Simulation summary

PBE0@PBE run on ordered GaTe₀.₂₅Se₀.₅S₀.₂₅ [Cm, no. 8] finished: calculated electronic band gap = 2.2 eV
HSEsol run on ordered Mg₀.₄Zn₀.₆S [R3m, no. 160], (11-20) slab, 7.7 Å film finished: calculated lowest direct bandgap = 3.901 eV
vdW-DF run on SnSi₂ [Imma, no. 74] (remark: doubtful: it includes the strain energy of another functional's geometry) finished: heat of formation = 0.2 eV atom⁻¹
GGA-PBEsol run on magnesium sulfide (MgS) [P6₃mc, no. 186], (10-10) slab, 3.5 Å film finished: ionization potential (IP) = 4.8 eV
optB88-vdW run on ilmenite-type lithium niobate [R-3, no. 148], (0001) slab, 9.5 Å film finished: surface formation energy = 0.5 J/m²
HSE06@PBE run on ordered Ga₀.₅Al₀.₅Te [P3m1, no. 156], 2D sheet, 3 layers (remark: doubtful) finished: electron affinity = 3.7 eV
PET-OMAD-S (machine-learned potential) run on ordered W₀.₈Mo₀.₂ [Fmmm, no. 69], (010) slab, 4.5 Å film finished: surface formation energy = 3.3 J/m²
PBE+D3(BJ) run on MoReS₄ [Pmma, no. 51], 2D sheet, 1 layer finished: work function φ = 4.5 eV
GGA-PBEsol run on α-germanium, (111) slab, 10.0 Å film, hydrogen-capped finished: electron affinity = 4.2 eV
DFT-LDA run on ordered Cd₀.₅Zn₀.₅S [P3m1, no. 156], (11-20) slab, 8.0 Å film (remark: doubtful: it includes the strain energy of another functional's geometry) finished: surface formation energy = 0.5 J/m²
HSE06@PBE run on zinc-blende AlP [F-43m], (110) surface, 9.7 Å film finished: calculated electronic band gap = 1.7 eV [lab value: bulk AlP (F-43m): band gap = 2.45 eV (300 K, indirect absorption edge)]
SevenNet-0+D3(BJ) (machine-learned potential) run on Cs3TeF [Pm-3m] finished: atomic volume = 39 A^3/atom
EAM (force field) run on iron (Fe) [Fm-3m, no. 225], (111) slab, 3.9 Å film finished: surface formation energy = 1.4 J/m² [lab value: Fe (phase not stated): mean surface energy = 2.08 J/m² (at the melting point)]
rSCAN run on W₃Fe₃Ge₂ [Pmmm, no. 47] finished: magnetic moment per atom = 0.9 μB/atom
GGA-PBE run on ordered Mg₀.₅Zn₀.₅S₀.₅Se₀.₅ [P3m1, no. 156], neutral Zn vacancy (next to 3 S and 1 Se), 48-atom cell finished: mean radial displacement of the defect's first coordination shell (positive outward) = 0.013 Å, largest displacement of a host atom = 0.286 Å
DFT-LDA run on LiMg₂Sn [Cm, no. 8], (010) slab, 5.0 Å film finished: average nearest-neighbor distance = 2.910 Å, slab thickness between the outermost nuclei = 3.308 Å, closest atom–atom distance = 2.842 Å
r2SCAN meta-GGA run on IrPd2NiGe2 [P-4m2] finished: average DOS within approximately ±0.2 eV of the Fermi level = 0.335 states/eV per atom
GGA-PBE run on NaCl-type cadmium selenide, (001) slab, 8.6 Å film (remark: doubtful) finished: average DOS within approximately ±0.2 eV of the Fermi level = 0.192 states/eV per atom
GGA-PBE run on orthorhombic platinum silicide [Pnma, no. 62], (001) slab, 14.9 Å film finished: work function φ = 4.7 eV [lab value: PtSi (Pnma): work function = 5.4 eV (300 K)]
GGA-PBEsol run on perovskite potassium magnesium fluoride [Pm-3m, no. 221], Al on the Mg site, 1 in 7 finished: unit cell dimension a = 4.009 Å, avg. dopant–NN distance (6 neighbors) = 1.862 Å, relative change in volume per atom = 1.869 %
mBJ run on Mg3ZnO4 [C2/m], Au substituting for Zn, 1 in 4 finished: calculated max. energy gap near E_F = 1.623 eV, calculated highest occupied to lowest unoccupied eigenvalue gap = 1.456 eV
PBE+D3(BJ) run on ordered W₀.₅Mo₀.₅S₂ [Cm, no. 8] finished: calculated electronic band gap = 0.8 eV [lab value: W0.5Mo0.5S2 (alloy, P63/mmc): band gap = 1.4 eV (photoluminescence at ambient conditions)]
WC run on MnP-type platinum monogermanide [Pnma, no. 62], (010) slab, 7.5 Å film (remark: doubtful: it includes the strain energy of another functional's geometry) finished: surface formation energy = 1.5 J/m²
optB88-vdW run on NbWS₂Se₂ [Cm, no. 8], 2D sheet, 2 layers finished: cleaving energy = 0.5 J/m²